Computed values

When cubic boron arsenide is calculated with GW (G0W0@PBE), the computed smallest direct gap is 4.117 eV. Experimentally, BAs (F-43m) has a smallest direct gap of 4.12 eV (298 K, ellipsometry).
When lanthanum digermanide (space group P$\bar{3}$m1) is calculated with PET-OMat-S (machine-learned potential), the volume is 24.4 Å³ per atom.
When alpha-nickel monosulfide (space group P6$_3$/mmc) (uniaxial strain ∥ [1$\bar{1}$00]: +2%, transverse dimensions constant) is calculated with SevenNet-l3i5 (machine-learned potential) (remark: without LO-TO splitting), the highest zone-center phonon frequency is 288 cm⁻¹. As measured, unstrained NiS (R3m) has a highest zone-centre phonon of 370 cm⁻¹ (Raman).
When the Ti-Ta-Co-Al compound TiTaCoAl (space group Pmmm) (+3.38% shear deformation between [001] and [100]) is calculated with PET-OMat-S (machine-learned potential), the energy relative to the unstrained cell is 2.472 meV/atom and the shear stress is 1.552 GPa.
We ran r2SCAN on germanium (space group Ia$\bar{3}$) and found that its lattice constant a is 6.965 Å, its density is 5.712 g/cm³, its mean distance to the nearest neighbour is 2.430 Å, its shortest distance from Ge to its first shell of neighbours is 2.430 Å and its longest distance from Ge to its first shell of neighbours is 2.508 Å. When it is measured, a = 6.932 Å (BC8, 298 K, metastable, recovered from high pressure, powder X-ray diffraction) and the density is 5846 kg/m³ (δ, cubic, metastable, decompressed from high pressure).
When ordered Hf$_{0.4}$Zr$_{0.6}$O$_2$ (space group C2/m) is calculated with r2SCAN, the volume is 10.9 Å³ per atom.
When AgLiH$_2$O$_2$ (space group Pm) (at 16 GPa) is calculated with PBEsol (remark: doubtful: the gap is so narrow that the bands may be crossed or inverted), the computed smallest direct gap is 2.031 eV.
We ran r2SCAN on ordered InTe$_{0.25}$Se$_{0.5}$S$_{0.25}$ (space group P3m1) and found that its mean electron effective mass is 0.10 electron masses.
We ran PBE on NaLaSi4 (space group Pmmm) and found that its volume is 21.6 Å³ per atom.
We ran LDA (VWN) on a nanosheet of La$_2$GeBr$_2$ (+2.4% in-plane biaxial strain) and found that its computed band gap is 0.58 eV.
We ran PBE on AgAsSe$_2$ (space group P4/mmm) and found that its density is 6.617 g/cm³, its mean distance to the nearest neighbour is 2.729 Å, its lattice constant a is 3.958 Å, its lattice constant c is 5.458 Å and its mean distance from the As site to its 6 nearest neighbours is 2.776 Å.
When Fe$_2$CoPdB$_4$ (iron cobalt palladium boride) (space group Pm) is calculated with PBEsol, the mean distance from the Pd site to its 7 nearest neighbours is 2.253 Å.
When a nanosheet of MoReS$_4$ (molybdenum rhenium sulfide) (+4% in-plane biaxial strain) is calculated with PBE, the work function is 4.42 eV.
We ran PET-OMat-S (machine-learned potential) on ordered Ga$_{0.625}$Al$_{0.375}$N (space group Cm) (+1% uniaxial deformation along [001]) and found that its energy relative to the unstrained cell is 0.941 meV/atom and its uniaxial stress, positive in tension is 2.646 GPa.
We ran WC on the Co-Fe compound CoFe (space group Cmm2) and found that its net magnetic moment is 2.14 μB per atom. As measured, CoFe (Pm-3m) has a saturation moment per atom of 2.4 μB (nearly complete atomic order).
We ran PBEsol on ordered Ga$_{0.5}$Al$_{0.5}$As$_{0.5}$Sb$_{0.5}$ (space group R3m) and found that its lowest optical phonon at the zone centre (negative if imaginary) is 53.27 cm⁻¹.
We ran PBEsol on the Ru-Cu-Ti compound RuCuTi$_2$ (space group P4/mmm) (at the lattice parameters of RuCuAl$_2$) and found that its mean distance to the nearest neighbour is 2.569 Å and its mean distance from the Ti site to its 14 nearest neighbours is 2.743 Å.
We ran PBEsol on the Sr-Au compound SrAu$_5$ (space group P6/mmm) and found that its density is 14.37 g/cm³, its mean distance to the nearest neighbour is 2.869 Å, its lattice constant a is 5.587 Å, its lattice constant c is 4.585 Å and its mean distance from the Sr site to its 18 nearest neighbours is 3.484 Å. In experiments on it, a = 5.627, c = 4.616 Å (diffraction).
We ran PBEsol on the Ni-Au-Zn compound Ni$_5$AuZn$_6$ (space group Pmmm) and found that its formation energy is -0.25 eV per atom.
We ran AM05 on ScLuO3 (space group C2/m) and found that its computed band gap is 3.80 eV.
When LiMnVF$_6$ (lithium manganese vanadium fluoride) (space group P4$_2$nm) is calculated with PBEsol, the formation energy is -2.69 eV per atom.
When ScInN2 (space group P4/mmm) (+2% uniaxial strain along [001]) is calculated with GW (G0W0@PBE), the computed band gap is 1.07 eV.
We ran SevenNet-l3i5 (machine-learned potential) on Mn6GaSn (space group P-6m2) and found that its formation energy is 0.06 eV per atom.
We ran PET-OMat-S+D3(BJ) (machine-learned potential) on NaMg4LaSb4 (space group P2/m) and found that its volume is 28.0 Å³ per atom.
When ordered Mg$_{0.5}$Cd$_{0.5}$Se (space group R3m) (+0.5% equibiaxial strain in (10$\bar{1}$0)) is calculated with r2SCAN, the lowest optical phonon at the zone centre (negative if imaginary) is 45.36 cm⁻¹, the mean electronic relative permittivity is 5.213 and the long-wavelength refractive index (mean over directions) is 2.283.
When Ba$_2$LaSbO$_6$ (space group R$\bar{3}$) is calculated with r2SCAN, the formation energy is -2.86 eV per atom.
When Ca3GdAl8 (space group R3m) is calculated with PBE+U, the largest spin moment on one atom is 6.980 μB.
We ran r2SCAN+rVV10 on the Ru-Fe-Pd compound RuFe$_2$Pd (space group P4/mmm) (-2.4% equibiaxial strain in (001)) (remark: doubtful) and found that its density of states within about 0.4 eV of the Fermi level is 0.766 states/eV per atom and its largest spin moment on one atom is 3.352 μB.
We ran HSE06@PBE on ordered Sn$_{0.25}$Ge$_{0.25}$Si$_{0.5}$O$_2$ (space group R3m) and found that its computed band gap is 4.94 eV.
When Sc$_2$HfSiO$_7$ (space group Cm) is calculated with SevenNet-l3i5 (machine-learned potential), the volume is 13.3 Å³ per atom.
We ran LAK on LaLuSc2O6 (space group P-3m1) (+1% biaxial strain in the (0001) plane, other dimensions held) and found that its hole mass (harmonic mean over directions) is 2.038 m_e.
We ran LDA on ordered In$_{0.5}$Ga$_{0.5}$Se (space group P$\bar{3}$m1) (+2.4% (0001) biaxial strain, out-of-plane dimension fixed) and found that its energy relative to the unstrained cell is 8.822 meV/atom and its mean in-plane stress, positive in tension is 2.312 GPa.